DFT results

L21 TaNi2Al, -0.5% biaxial strain parallel to (001) by PBEsol+DMFT → largest lasting moment of a d shell in the paramagnet 0.062 μB, largest instantaneous moment of a d shell 1.018 μB, mass enhancement of the quasiparticles 1.192
RuPdAl2 in Fm-3m by GGA-PBEsol → density of states within about 0.2 eV of the Fermi level 0.354 states/eV per atom, mean Fermi velocity 4.908 10⁵ m/s, Drude plasma energy (mean over directions) 4.917 eV, resistivity times mean free path, ρλ (mean over directions) 14.01 10⁻¹⁶ Ω m²
Zr2CoSi2 in Immm, using the Zr2PdSi2 cell parameters by HSE (remark: without LO-TO splitting) → top optical phonon 352 cm⁻¹
PbCdSn2Se4 in Pmmm by MACE-MPA-0 (machine-learned potential) → bulk modulus 47 GPa
ZrNbN2 in P4/mmm by rMS-RPBEl → calculated band gap 0.00 eV
InAlN2 in P-4m2, at 6 GPa by HSE06@PBE → calculated band gap 2.43 eV [observed: Al0.5In0.5N (alloy, wurtzite, P63mc): optical gap 2.56 eV (film, sputtered on sapphire, degenerate n-type 10^20-10^21 cm-3, Burstein-Moss shifted)]
AsSe2 in C2/m by HSE06+D3(BJ) → lowest optical phonon at the zone centre (negative if imaginary) -94.46 cm⁻¹
HP1-silicon disulfide in P21/c, uniaxial [010] strain of +2.4% by HSE06+D3 → volume 24.1 Å³ per atom [observed: unstrained SiS2 (I-42d): volume 21.34 Å³/atom (diffraction)]